compound; space group; case; functional; remark; result; experiment
orthorhombic BiPd; Cmc2₁; -; DFT (PBEsol); -; mean atomic volume 21 A^3/atom; volume = 20.90 Å³/atom (diffraction)
trigonal ScGaTe₃; P3m1; same cell size and shape as ScInTe₃; r²SCAN+D3(BJ); doubtful: the gap is so narrow that the bands may be inverted; m_e* 0.40 m0; -
NaSnP; P63mc; -; DFT (PBE); -; "G_VRH 17.34 GPa; polycrystalline Young's modulus (Hill) 43.23 GPa; elastic stiffness constant C11 72.12 GPa; elastic stiffness constant C12 14.50 GPa; elastic stiffness constant C13 13.67 GPa"; -
monoclinic PtNiRu₂; C2/m; -; DFT (PBEsol); -; "DOS within ~0.2 eV of E_F 1.431 states/eV per atom; average Fermi velocity 3.046 10⁵ m/s; free-carrier plasma energy averaged over all directions 6.265 eV; ⟨ρλ⟩ (orientational average) 5.433 10⁻¹⁶ Ω m²"; -
Pt3CoB4; Pm; -; DFT (PBEsol); -; DOS within ~0.2 eV of E_F 0.243 states/eV per atom; -
hexagonal Pd₃Ni₃GeSi₂; P6̄; -; SevenNet-l3i5 (machine-learned potential); -; "G_VRH 43.19 GPa; polycrystalline Young's modulus (Hill) 119.8 GPa; elastic stiffness constant C11 228.1 GPa; elastic stiffness constant C12 147.3 GPa; elastic stiffness constant C13 158.9 GPa; elastic stiffness constant C33 212.6 GPa"; -
tetragonal BaSrTi₂O₆; P4mm; -; SevenNet-0 (machine-learned potential); -; formation energy per atom -3.2 eV per atom; -
orthorhombic SiZrO₄; Cmmm; -; revTPSS; doubtful: it includes the strain energy of another functional's geometry; formation energy per atom -2.9 eV per atom; SiZrO4 (zircon, I41/amd): formation enthalpy = -2033.4 kJ/mol
Sc2AlBN4; P3m1; at 8 GPa; DFT (PBEsol); -; "lattice constant a 3.162 Å; length of lattice vector c 9.994 Å; volumetric mass density 3.526 g/cm^3; avg. NN distance r_NN 1.791 Å"; -
rhombohedral Mg₂SnGeO₆; R3; -; DFT (PBE); -; m_h* (harmonic average over directions) 1.911 m0; -
orthorhombic Dy₂GdTl₅; Cmcm; -; PBE+U; -; formation energy per atom -0.3 eV per atom; -
trigonal ordered Hg₀.₅Zn₀.₅Se; P3m1; P3m1-type order, 12% pairs of dissimilar atoms; DFT (r2SCAN); -; "volumetric mass density 6.750 g/cm^3; avg. NN distance r_NN 2.536 Å; lattice constant a 4.165 Å; length of lattice vector c 27.77 Å"; -
wurtzite GaSb; P6₃mc; +2% biaxial strain in (101̄0), no Poisson relaxation; PET-OMat-S (machine-learned potential); -; "energy relative to the unstrained structure 7.476 meV per atom; direction-averaged in-plane stress σ_ip (positive for tension) 1.906 GPa"; -
In2AlAsSb2; Imm2; -; DFT (LDA); doubtful: the gap is so narrow that the bands may be crossed or inverted; theoretical minimum direct band gap 0.078 eV; -
TaV; Cmmm; -; DFT (r2SCAN); doubtful: it includes the strain energy of another functional's geometry; formation energy per atom 0.1 eV per atom; -
tetragonal CoCu₂Al; P4/mmm; same cell size and shape as RuCu₂Al; DFT (LDA); -; net magnetization 0.3 μB per atom; -
trigonal Ta₂WMoSe₈; P3m1; +3% biaxial strain in (0001), no Poisson relaxation; PBE+D3(BJ); doubtful; DOS within ~0.4 eV of E_F 0.355 states/eV per atom; -
monoclinic VPtTe₄; P2/m; -; DFT (LDA); -; net magnetization 0.3 μB per atom; -
monoclinic ordered W₀.₅Mo₀.₅O₃; P2₁; -1.5% [010] uniaxial strain; PW91; -; mean atomic volume 14 A^3/atom; -
tetragonal YSc₂InN₄; I4̄m2; +1% isotropic strain within the (001) plane; MACE-MPA-0+D3(BJ) (machine-learned potential); -; mean atomic volume 13 A^3/atom; -
cubic RuNi₂; Fm3̄m; -; DFT (PBE); -; mean atomic volume 15 A^3/atom; -
trigonal SnPb₃C₄; P3m1; -; MACE-MPA-0 (machine-learned potential); -; elastic stiffness constant C44 35.64 GPa; -
monoclinic Zr₄AlSiC₂; Pm; at a pressure of 20 GPa; AM05; -; theoretical bandgap 0.0 eV; -
AlN; -; nanosheet, +1.6% uniaxial strain along the shortest lattice vector; DFT (PBEsol); -; "avg. NN distance r_NN 1.803 Å; geometric thickness (center to center of the outermost atoms) 0.000 Å; smallest first-neighbour distance of nitrogen 1.803 Å; d_max from N to its first coordination shell 1.809 Å; in-plane transverse strain -0.774 %"; -